Simulation summary

## Mg2GaAlIn2O8 (Cm)
RS-DDH results
strong-absorption onset (α = 10 μm⁻¹): 5.685 eV
reflectivity R(λ = 589 nm): 7.651 %
refractive index at 589 nm: 1.765
imaginary refractive index (589 nm): 0.000
refractive index at 193 nm: 2.001
imaginary refractive index (193 nm): 0.264

## Lu4Sn3GeO14 (R-3m)
hybrid DFT (HSE06) results
strong-absorption onset (α = 10 μm⁻¹): 6.037 eV
reflectivity R(λ = 589 nm): 10.46 %
refractive index at 589 nm: 1.956
imaginary refractive index (589 nm): 0.000
refractive index at 193 nm: 2.424
imaginary refractive index (193 nm): 0.244

## BeHg2PbS4 (P-42m)
sX-LDA results
strong-absorption onset (α = 10 μm⁻¹): 2.051 eV
reflectivity R(λ = 589 nm): 29.86 %
refractive index at 589 nm: 3.299
imaginary refractive index (589 nm): 0.576
refractive index at 193 nm: 1.791
imaginary refractive index (193 nm): 1.436

## Li2Ga2Se3S (C2)
DFT (r2SCAN) results
strong-absorption onset (α = 10 μm⁻¹): 3.527 eV
reflectivity R(λ = 589 nm): 18.51 %
refractive index at 589 nm: 2.510
imaginary refractive index (589 nm): 0.000
refractive index at 193 nm: 2.346
imaginary refractive index (193 nm): 1.712

## SrCa3Zr4O12 (Pm)
MS0 results
strong-absorption onset (α = 10 μm⁻¹): 4.910 eV
reflectivity R(λ = 589 nm): 12.63 %
refractive index at 589 nm: 2.103
imaginary refractive index (589 nm): 0.000
refractive index at 193 nm: 2.469
imaginary refractive index (193 nm): 1.160

## La2BiSbO8 (C2)
hybrid DFT (HSE06) results
strong-absorption onset (α = 10 μm⁻¹): 3.946 eV
reflectivity R(λ = 589 nm): 11.69 %
refractive index at 589 nm: 2.039
imaginary refractive index (589 nm): 0.000
refractive index at 193 nm: 2.097
imaginary refractive index (193 nm): 0.282

## Cs3RbRhO4 (Cm)
M06-SX results
strong-absorption onset (α = 10 μm⁻¹): 3.830 eV
reflectivity R(λ = 589 nm): 10.80 %
refractive index at 589 nm: 1.979
imaginary refractive index (589 nm): 0.000
refractive index at 193 nm: 1.982
imaginary refractive index (193 nm): 0.274

## Ba3As2S8 (P-3m1)
SG4 results
strong-absorption onset (α = 10 μm⁻¹): 2.985 eV
reflectivity R(λ = 589 nm): 22.31 %
refractive index at 589 nm: 2.784
imaginary refractive index (589 nm): 0.120
refractive index at 193 nm: 2.143
imaginary refractive index (193 nm): 2.033

## lithium thiogallate (I-42d)
DFT (PBEsol) results
strong-absorption onset (α = 10 μm⁻¹): 3.590 eV
reflectivity R(λ = 589 nm): 18.68 %
refractive index at 589 nm: 2.522
imaginary refractive index (589 nm): 0.000
refractive index at 193 nm: 2.279
imaginary refractive index (193 nm): 1.722

## NaTiIrSn (F-43m)
SCAN+rVV10 results
strong-absorption onset (α = 10 μm⁻¹): 1.699 eV
reflectivity R(λ = 589 nm): 58.77 %
refractive index at 589 nm: 6.033
imaginary refractive index (589 nm): 3.011
refractive index at 193 nm: 1.906
imaginary refractive index (193 nm): 2.304

## Ag3VS3Se (R3m)
hybrid DFT (HSE06) results
strong-absorption onset (α = 10 μm⁻¹): 2.350 eV
reflectivity R(λ = 589 nm): 24.35 %
refractive index at 589 nm: 2.946
imaginary refractive index (589 nm): 0.081
refractive index at 193 nm: 1.795
imaginary refractive index (193 nm): 0.803

## Rb2Al2SeS3 (P1)
DFT (PBEsol) results
strong-absorption onset (α = 10 μm⁻¹): 4.142 eV
reflectivity R(λ = 589 nm): 13.82 %
refractive index at 589 nm: 2.184
imaginary refractive index (589 nm): 0.000
refractive index at 193 nm: 2.323
imaginary refractive index (193 nm): 1.668

## silica (P1), silicon-site gold (site 2 of 4), 1 in 8
DFT (PBEsol) results
strong-absorption onset (α = 10 μm⁻¹): 3.189 eV
reflectivity R(λ = 589 nm): 7.647 %
refractive index at 589 nm: 1.757
imaginary refractive index (589 nm): 0.095
refractive index at 193 nm: 1.711
imaginary refractive index (193 nm): 0.206

## CaH2 (Fm-3m)
r²SCAN+rVV10 results
strong-absorption onset (α = 10 μm⁻¹): 3.841 eV
reflectivity R(λ = 589 nm): 11.45 %
refractive index at 589 nm: 2.023
imaginary refractive index (589 nm): 0.000
refractive index at 193 nm: 1.692
imaginary refractive index (193 nm): 0.717

## Mg2Sn3GeO6 (Cm)
hybrid DFT (HSE06) results
strong-absorption onset (α = 10 μm⁻¹): 3.182 eV
reflectivity R(λ = 589 nm): 16.13 %
refractive index at 589 nm: 2.342
imaginary refractive index (589 nm): 0.000
refractive index at 193 nm: 1.682
imaginary refractive index (193 nm): 1.263

## beta-magnesium molybdate
SCAN results
strong-absorption onset (α = 10 μm⁻¹): 4.334 eV
reflectivity R(λ = 589 nm): 12.66 %
refractive index at 589 nm: 2.105
imaginary refractive index (589 nm): 0.000
refractive index at 193 nm: 2.054
imaginary refractive index (193 nm): 0.710
observed: refractive index 1.82 (powder, at 589 nm, least principal value, grain immersion in white light)